First-principles data

Crystal; Symmetry; Case; Method; Result; lab value
WTeSe; -; two-dimensional structure; Stillinger-Weber (force field); lowest optical phonon at the zone centre (negative if imaginary) 96.33 cm⁻¹; -
Fe2PtNi; Pmm2; -; r²SCAN; net moment 1.73 μB per atom; -
RuIrO₄; Cmmm; (100) plane strained biaxially by -1.5%; r²SCAN; volume 10.4 Å³ per atom; -
Mg₄ZnO₅; I4/m; -; PBE; calculated band gap 3.12 eV; -
Ta2Nb2CN3; I4/mmm; at 7.5 GPa; PBEsol; calculated band gap 0.00 eV; -
ZrGeO₄; Cmmm; -; MACE-MPA-0 (machine-learned potential); volume 11.5 Å³ per atom; ZrGeO4 (I41/a): volume 10.41 Å³/atom (diffraction)
Ti₄NbN₅; I4/m; (001) plane strained biaxially by -3%; GFN1-xTB (tight binding); "energy relative to the unstrained cell 23.55 meV/atom; mean in-plane stress, positive in tension -15.93 GPa"; -
LiNbNCl; P-6m2; -; r2SCAN+D3(BJ); volume 13.0 Å³ per atom; -
In₄SbAs₃; P3m1; (0001) plane strained biaxially by -0.8%; PBEsol; "energy relative to the unstrained cell 1.254 meV/atom; mean in-plane stress, positive in tension -0.855 GPa"; -
In₄Te₂SeS; -; two-dimensional structure, uniaxial strain of +1.5% parallel to the shortest primitive vector, no Poisson relaxation; PBE; "mean distance to the nearest neighbour 2.731 Å; height between the outermost atoms 5.481 Å; shortest distance from Se to its first shell of neighbours 2.725 Å; longest distance from Se to its first shell of neighbours 2.725 Å"; -
Mo₄Te₃S₅; Cm; (100) plane strained biaxially by -0.5%; HSE06@PBE; calculated band gap 0.95 eV; -
TaMoSe₄; -; two-dimensional structure, biaxial strain ε_∥ = +2.4%; MS2; density of states within about 0.2 eV of the Fermi level 0.494 states/eV per atom; -